First-principles data

compound; symmetry; case; theory; result; measured
WVSi2; Pmm2; -; PET-OMAD-S (machine-learned potential); "Voigt–Reuss–Hill shear modulus 60.03 GPa; E_Hill 163.8 GPa; polycrystalline Poisson's ratio ν (Hill average) 0.364; longitudinal acoustic velocity (polycrystalline average) 5.654 km s⁻¹; aggregate shear-wave velocity VS 2.614 km s⁻¹; elastic-constant Debye temperature TD 365.9 K"; -
titanium orthosilicate; F-43m; on the lattice of GeSiO4; AM05; "Voigt–Reuss–Hill shear modulus 17.66 GPa; E_Hill 50.94 GPa; C11 161.8 GPa; C12 140.8 GPa; C44 25.07 GPa"; -
MnFeNi2; Pmmm; -; MEAM (force field); "Voigt–Reuss–Hill shear modulus 69.28 GPa; E_Hill 183.4 GPa; polycrystalline Poisson's ratio ν (Hill average) 0.324; longitudinal acoustic velocity (polycrystalline average) 5.705 km s⁻¹; aggregate shear-wave velocity VS 2.913 km s⁻¹; elastic-constant Debye temperature TD 429.2 K"; -
antimony trisulfide; R-3m; -; SevenNet-l3i5+D3(BJ) (machine-learned potential); "Voigt–Reuss–Hill shear modulus 21.56 GPa; E_Hill 56.57 GPa; C11 89.73 GPa; C12 39.76 GPa; C13 38.16 GPa; C33 55.02 GPa"; -
rock-salt GaAs; Fm-3m; -; PET-OMat-S (machine-learned potential); "Voigt–Reuss–Hill shear modulus 18.96 GPa; E_Hill 51.45 GPa; total energy per atom referenced to the wurtzite (B4) structure 322.8 meV per atom; polycrystalline Poisson's ratio ν (Hill average) 0.357; longitudinal acoustic velocity (polycrystalline average) 3.725 km s⁻¹; aggregate shear-wave velocity VS 1.757 km s⁻¹"; "GaAs (F-43m): shear modulus = 46.6 GPa, Young's modulus = 116 GPa, longitudinal speed of sound = 5.15 km/s (acoustic velocity for backward Brillouin scattering), transverse speed of sound = 3.35 km/s (single crystal, 300 K, piezoelectrically active shear mode); GaAs (sphalerite, F-43m): Poisson's ratio = 0.29"
tantalum carbide; F-43m; -; PET-MAD-S 1.6 (machine-learned potential); "Voigt–Reuss–Hill shear modulus 79.65 GPa; E_Hill 213.7 GPa; energy relative to the rock-salt phase 491.3 meV per atom"; "TaC (B1, Fm-3m): shear modulus = 220 GPa (300 K); TaC (Fm-3m): Young's modulus = 560 GPa"
Sr2TiFeO6; Fm-3m; on the lattice of Sr2RuFeO6; MACE-MPA-0 (machine-learned potential); "Voigt–Reuss–Hill shear modulus 65.27 GPa; E_Hill 168.1 GPa; C11 200.7 GPa; C12 97.61 GPa; C44 76.41 GPa; polycrystalline Poisson's ratio ν (Hill average) 0.288"; -
Li2TaNbO6; R-3; -; SevenNet-0 (machine-learned potential); "Voigt–Reuss–Hill shear modulus 81.19 GPa; E_Hill 200.5 GPa; C11 227.0 GPa; C12 47.59 GPa; C13 89.35 GPa; C33 235.0 GPa"; -